First-principles data

[DFT-LDA] SnGeO2 (P4/nmm, tetragonal): volume = 15.1 Å³ per atom
[vdW-DF-cx] NbTaLiNaO6 (R3, rhombohedral): volume = 11.5 Å³ per atom
[DFT-LDA] B20 NiSi (P213): volume = 10.9 Å³ per atom [measured: NiSi (Pnma): volume = 12.15 Å³/atom (diffraction)]
[SevenNet-0 (machine-learned potential)] 4H-ZnS (P63mc), +1.2% biaxial strain in the (0001) plane: volume = 20.6 Å³ per atom [measured: unstrained ZnS (4-layer polytype, P63mc): volume = 19.81 Å³/atom (diffraction)]